Computed values

At the GGA-PBEsol level, Tl5Se3 (R-3m) shows a volume of 29.2 Å³/atom.
According to LDA, RhTe3 (C2/m) has a volume of 25.1 Å³/atom.
According to GGA-PBEsol, BaCo2HoO6 (R3) has a volume of 11.0 Å³/atom.
At the r²SCAN level, Cd4Cu3InPd2 (R-3m) shows a volume of 16.3 Å³/atom.
At the optB86b-vdW level, alpha-GeSe (Pnma) shows a volume of 23.7 Å³/atom. In experiments on GeSe (Pnma), the volume is 22.91 Å³/atom (diffraction).
At the GGA-PBEsol level, Mg4SbSr (Cmcm) shows a volume of 25.9 Å³/atom.
According to r²SCAN, cubic zirconium dioxide has a volume of 11.0 Å³/atom. In experiments on it, the volume is 10.99 Å³/atom (diffraction).
According to r²SCAN, GeNiSe (Pmn2_1) has a volume of 16.7 Å³/atom.
At the GGA-PBEsol level, Ca2CdSr (Cmcm) shows a volume of 37.2 Å³/atom.
At the r²SCAN level, O6Rb2SrTe2 (R-3m) shows a volume of 20.6 Å³/atom.
According to r2SCAN+rVV10, Bi2Mn2Te5 (P-3m1) has a volume of 30.3 Å³/atom.
At the r2SCAN+rVV10 level, Dy3AgSiSe7 (P63) shows a volume of 23.0 Å³/atom.
At the r2SCAN+rVV10 level, aluminum thiophosphate (I-4) shows a volume of 22.1 Å³/atom. Experiment gives AlPS4 (P222) a volume of 23.99 Å³/atom (diffraction).
According to r²SCAN, Bi2O5Rb2 (P4/mmm) has a volume of 18.3 Å³/atom.
According to GGA-PBE, HLu3 (R3m) has a volume of 22.8 Å³/atom.
At the r2SCAN+rVV10 level, cubic perovskite O3PaRb (no spin) shows a volume of 16.7 Å³/atom.
At the r2SCAN+rVV10 level, IrSbTe (Pmn2_1) shows a volume of 23.0 Å³/atom.
According to r²SCAN, B5BeLu3 (P-62m) has a volume of 11.7 Å³/atom.
At the r2SCAN+rVV10 level, AlAu2Na (P6_3/mmc) shows a volume of 18.8 Å³/atom.
At the r2SCAN+rVV10 level, Ga2LaRh2 (P4/nmm) shows a volume of 18.6 Å³/atom.
According to r²SCAN, L12 Pt3Ti has a volume of 15.1 Å³/atom. As measured, it has a volume of 14.80 Å³/atom (diffraction).
According to r2SCAN+rVV10, OSeZr (R-3m) has a volume of 18.0 Å³/atom.
At the r2SCAN+rVV10 level, Pd2InSe3 (P-3m1) shows a volume of 20.7 Å³/atom.
At the r²SCAN level, C6CaLu2 (I4/mmm) shows a volume of 13.4 Å³/atom.
At the r²SCAN level, Cl6CuIn2Sc (Fm-3m) shows a volume of 24.8 Å³/atom.
According to r2SCAN+rVV10, LiNbS2 (R3m) has a volume of 15.7 Å³/atom. Experimentally, LiNbS2 (P63/mmc) has a volume of 15.49 Å³/atom (diffraction).
At the r²SCAN level, Be3Ru (Fm-3m) shows a volume of 9.4 Å³/atom.
At the GGA-PBEsol level, Ag6CdZn (Fm-3m) shows a volume of 16.7 Å³/atom.
According to GGA-PBEsol, NbOs (P4/mmm) has a volume of 15.8 Å³/atom.
According to r2SCAN+rVV10, CrITe (I4_1md) has a volume of 29.4 Å³/atom.
At the r²SCAN level, AsSbTh (I4/mmm) shows a volume of 26.9 Å³/atom.
At the r²SCAN level, Li3Na5Nb8O24 (Pm) shows a volume of 11.5 Å³/atom.